Simulation summary

HgBeS2 (space group #122) was studied in HSEsol, where its calculated minimum direct band gap equals 2.53 eV, its bandgap calculated with spin–orbit coupling (SOC) equals 2.52 eV, its ρ equals 6.10 g/cm3 and its signed distance to the hull of all other phases (positive above) equals 30 meV/atom.
Within DFT-r2SCAN, Zn4Si2O7(OH)2·H2O (space group #44) is found to have an enthalpy of formation of -1.88 eV/atom. When it is measured, the formation enthalpy is -3865 kJ/mol for Zn4Si2H4O10 (298.15 K, melt solution calorimetry).
Sc3ZrO (space group #123) was studied in r2SCAN+rVV10, where its ρ equals 4.30 g/cm3, its signed distance to the hull of all other phases (positive above) equals 112 meV/atom, its atomization energy per atom equals 5.50 eV/atom and its DOS at the Fermi level equals 1.04 per eV per atom.
The (110) surface of LiPN2 (space group I-42d) was studied in DFT-r2SCAN, where its ionisation energy equals 6.32 eV.
Ca2MoO5 (space group #5) was studied in r2SCANh (remark: without LO-TO splitting), where its top zone-centre optical mode equals 839 cm^-1.
Within DFT-r2SCAN, the (111) surface plane of Ta3Al2C (space group #213) is found to have a specific surface energy of 2.61 J m⁻².
Within DFT-r2SCAN, the (111) surface of Nb2Co21B6 (space group Fm-3m) is found to have an electron work function of 4.48 eV.
Within r2SCAN+rVV10, the (221) surface of KCdAuSe2 (space group Cmme) is found to have a specific surface energy of 0.42 J m⁻².
Within DFT-r2SCAN, BaBi2O6 (space group #162) is found to have a V/N of 17.5 Å3/atom.
Within r2SCANh, Bi(N3)3 (space group #2) is found to have a clamped-ion dielectric permittivity ε(∞) of 3.93, a lowest zone-center optical phonon frequency of 59 cm^-1 and a highest zone-centre vibrational frequency including the LO shift of 2259 cm^-1.
Ag2ZrTe3 (space group #12) was studied in Boltzmann equation in the hybrid HSE06, where its relative coherence contribution to the lattice thermal conductivity at 300 K (BTE, HSE06) equals 12.91 %, its κ_L,max/κ_L,min at 300 K (HSE06, BTE) equals 1.75, its HSE06 Boltzmann-transport lattice thermal conductivity κ_l along the poorest-conducting direction at 300 K equals 0.60 W m⁻¹ K⁻¹, its avg. phonon linewidth/frequency (300 K, BTE, HSE06) equals 5.11 % and its Tr(κ_ph)/3 at 300 K at the HSE06 level equals 0.857 W m⁻¹ K⁻¹.
Ta8Mn (space group #139) was studied in DFT-r2SCAN, where its ρ equals 16.14 g/cm3, its signed distance to the hull of all other phases (positive above) equals 63 meV/atom, its atomization energy per atom equals 7.35 eV/atom and its DOS at the Fermi level equals 0.98 per eV per atom.
Within phonons alone in r2SCAN, at 300 K, K2Sb3Te6 (space group #12) is found to have an electron MFP at 300 K from r²SCAN of 6.6 nm.
Within DFT-r2SCAN, SrAg2 (space group #74) is found to have a V/N of 25.5 Å3/atom. Measurements on it find a volume of 25.57 Å³/atom (diffraction).
The (011) surface plane of Bi2InTaO7 (space group #74) was studied in DFT-r2SCAN, where its specific surface energy equals 0.66 J m⁻².
Within strained cells' levels (r2SCAN, without spin-orbit coupling), ZnGaAlO4 (space group #74) is found to have an electron DP constant of 7.9 eV.